1. Zn₂Hg₃S₃Se₂ (R3m): SevenNet-l3i5 (machine-learned potential) VRH shear modulus G 16.04 GPa, polycrystalline Young's modulus (Hill) 43.63 GPa, C11 75.47 GPa, C12 40.45 GPa, C13 36.62 GPa, C33 88.96 GPa
2. Sr₂TiRuO₆ (strontium titanium ruthenium oxide) (P4/mbm): GGA-PBE (remark: doubtful) electronic density of states near the Fermi level (within about 0.4 eV) 0.265 states/eV per atom, spin polarization ratio near the Fermi energy -24.54 %
3. Y₃GaO₆ (yttrium gallium oxide) (Cmc2₁), +1% uniaxial strain along [001], other dimensions held: GGA-PBEsol me* 0.45 m₀
4. rocksalt HfC (Fm3̄m): r2SCAN meta-GGA ρ_calc 12.71 g/cm³, average nearest-neighbor distance ⟨dNN⟩ 2.317 Å, lattice constant a 4.634 Å, average Hf-site bond length (6 nearest neighbors) 2.317 Å; vs measured: density = 12.67 g/cm³ (NaCl type, X-ray density), a = 4.64 Å (powder, X-ray diffraction)
5. intermetallic CoAg₂Cu (P6̄m2): EAM (force field) C44 32.25 GPa, νH 0.364, aggregate compressional wave velocity VP 4.344 km/s, shear sound speed (polycrystalline) 2.008 km/s, Debye temperature ΘD from the average sound velocity 275.7 K
6. hexagonal Lu₂O₃: optB88-vdW V/N 13.0 Å³/atom; vs measured: Lu2O3 (I213): volume = 13.94 Å³/atom (diffraction)
7. SrHfBi₂Sb₄ (strontium hafnium bismuth antimonide) (P4/mmm), +3% biaxial strain in the (001) plane, other dimensions held: GGA-PBEsol (remark: doubtful) DOS at EF 0.556 states/eV per atom
8. Cs₂AgYCl₆ (cesium silver yttrium chloride) (Fm3̄m): GGA-PBEsol me* 0.37 m₀
9. Ag₂VNbO₆ (silver vanadium niobium oxide) (Fm3̄m), on the lattice of Na2VNbO6: GGA-PBEsol (remark: without LO-TO splitting) highest phonon wavenumber at q = 0 (without LO–TO splitting) 914 cm-1
10. orthorhombic FeS₂, -1.6% uniaxial strain along [001]: PET-MAD-S 1.6+D3(BJ) (machine-learned potential) strain energy Es 3.107 meV per atom, σ (uniaxial, tension positive) -4.781 GPa
11. CdSc₂S₄ (cadmium scandium sulfide) (P1): DFT-LDA configurational energy (I4̄ ordering taken as zero) 10.95 meV per atom
12. intermetallic FeCo₃ (C2/m): GGA-PBEsol (remark: doubtful: it includes the strain energy of another functional's geometry) formation energy 0.04 eV atom⁻¹
13. intermetallic TiWRh₄ (F4̄3m), on the lattice of TiWCo4: GGA-PBE average nearest-neighbor distance ⟨dNN⟩ 2.474 Å, average Rh-site bond length (6 nearest neighbors) 2.341 Å
14. Ge3N4 (P31c), +1% biaxial strain in the (0001) plane: DFT-LDA lattice constant a 8.246 Å, c-axis lattice parameter 5.865 Å, ρ_calc 5.268 g/cm³, average nearest-neighbor distance ⟨dNN⟩ 1.826 Å, min. N–1NN distance 1.819 Å, first-shell N bond distance (max.) 1.844 Å; vs measured: unstrained Ge3N4 (P31c): a = 8.202, c = 5.941 Å (powder); unstrained Ge3N4 (α, P31c): density = 5.25 g/cm³
15. Ca2TiCrO6 (P4/mmm), at 8 GPa: GGA-PBE lattice constant a 3.778 Å, c-axis lattice parameter 7.582 Å, ρ_calc 4.235 g/cm³, average nearest-neighbor distance ⟨dNN⟩ 2.036 Å, min. Cr–1NN distance 1.867 Å, first-shell Cr bond distance (max.) 1.889 Å
16. In₂NP (P4̄m2): HSE06+D3(BJ) theoretical bandgap energy 0.00 eV
17. WTeO6 (R-3), +2% biaxial strain in the (0001) plane: GGA-PBE lattice constant a 5.275 Å, c-axis lattice parameter 13.13 Å, ρ_calc 6.416 g/cm³, average nearest-neighbor distance ⟨dNN⟩ 1.920 Å, min. W–1NN distance 1.919 Å, first-shell W bond distance (max.) 1.919 Å
18. CdZnO₂ (cadmium zinc oxide) (R3m): GGA-PBEsol V/N 13.9 Å³/atom
19. intermetallic Fe₂PtPdNi₂ (P2/m), +2.25% shear strain between [001] and [010]: LAK theoretical bandgap energy 0.00 eV
20. Bi₂Te₃ (bismuth telluride), two-dimensional crystal: PET-OMat-S (machine-learned potential) min. optical phonon freq. at Γ (imag. as negative) 33.54 cm-1
21. TaV₂MoS₆ (tantalum vanadium molybdenum sulfide) (R3): GGA-PBEsol (remark: not the ground state; doubtful: it includes the strain energy of another functional's geometry) formation energy -0.92 eV atom⁻¹
22. GeSb₂SeTe₃, two-dimensional crystal: GGA-PBEsol (remark: doubtful) IP 5.70 eV
23. potarite (HgPd), +4.5% biaxial strain in the (001) plane: GGA-PBE strain perpendicular to the (001) plane -7.867 %
24. ZrSe (zirconium selenide) (P6₃/mmc): GGA-PBEsol electronic density of states near the Fermi level (within about 0.2 eV) 0.375 states/eV per atom